According to r2SCAN meta-GGA, InGaPSb (space group R3m, rhombohedral) (ε_[11-20] = -3%, uniaxial) has an avg. transverse strain εT of 0.817 %. At the PET-OMat-S (machine-learned potential) level, AlB2-type tantalum diboride shows an elastic tensor component C44 of 223.7 GPa, a ν (Hill average) of 0.221, a longitudinal sound speed in the polycrystalline material of 6.781 km s⁻¹, a polycrystalline shear wave velocity of 4.058 km s⁻¹ and a Debye temperature derived from elastic moduli of 637.6 K. As measured, it has a Debye temperature of 452 K (calorimetric, low-temperature heat capacity). According to DFT-LDA, HRhS2 (space group Pmn21, orthorhombic) (biaxial ε∥ = +1.6%, (010) plane) has a V/N of 15.0 Å^3/atom. At the HSE06 hybrid DFT level, brannerite-type zinc metavanadate (ε_[001] = -2%, uniaxial) (remark: doubtful) shows an effective mass of electrons of 1.51 mₑ. At the LAK level, SnCdSSe (space group P2/m, monoclinic) (remark: doubtful: it includes the strain energy of another functional's geometry) shows an enthalpy of formation of -0.49 eV/atom. According to HSE06 hybrid DFT, Cu4HF3 (space group Pm-3m, cubic) has a calculated direct band gap of 1.466 eV. At the HSE06 hybrid DFT level, NdAlSi2 (space group P-3m1, trigonal) (biaxial ε∥ = +1.6%, (0001) plane) shows a net magnetization of 0.78 μB per atom. At the PBEsol+D3(BJ) level, C4H5N3O2 (space group P1) (at 4 GPa) shows a V/N of 7.7 Å^3/atom. In the lab, C4H5N3O2 (P1) at ambient pressure shows a volume of 9.69 Å³/atom (105 K, diffraction). At the DFT (PBEsol) level, Fe7Ni2 (space group P-3m1, trigonal) shows an elastic tensor component C44 of 67.96 GPa, a ν (Hill average) of 0.318, a longitudinal sound speed in the polycrystalline material of 5.990 km s⁻¹, a polycrystalline shear wave velocity of 3.094 km s⁻¹ and a Debye temperature derived from elastic moduli of 462.2 K. At the DD-RSH-CAM level, Ga4AlPN6 (space group R3, rhombohedral) shows a calculated direct band gap of 2.789 eV. At the MACE-MPA-0 (machine-learned potential) level, B2 CuZr (ε_[111] = +4.5%, uniaxial) shows a minimum optical phonon frequency ω_min at the Γ point (imaginary modes negative) of 102.3 cm-1. According to PBEsol+SOC, hexagonal CsNiF3 (space group P63/mmc) (spins alternating (0001) planes) has a net magnetization of 0.00 μB per atom. Measurements on CsNiF3 (phase not stated) find a saturation moment per atom of 0.12 μB (4.2 K, not the form ordering near 2.7 K). According to SevenNet-0 (machine-learned potential), PdNi6Au3Sn2 (space group P-3m1, trigonal) has a V/N of 14.6 Å^3/atom. At the PET-MAD-S 1.6 (machine-learned potential) level, MgZn2WN4 (space group I-42m) shows a minimum optical phonon frequency ω_min at the Γ point (imaginary modes negative) of 169.7 cm-1. According to r2SCAN+D3(BJ), C22H8NiO6S12 (space group P21/c) has a V/N of 14.0 Å^3/atom. Experimentally, C22H8NiO6S12 (P21/c) has a volume of 14.38 Å³/atom (290 K, diffraction). At the r2SCAN+D3(BJ) level, selenious anhydride (space group Pmc21, orthorhombic) (biaxial ε∥ = +1%, (010) plane) shows an effective mass of electrons of 0.98 mₑ.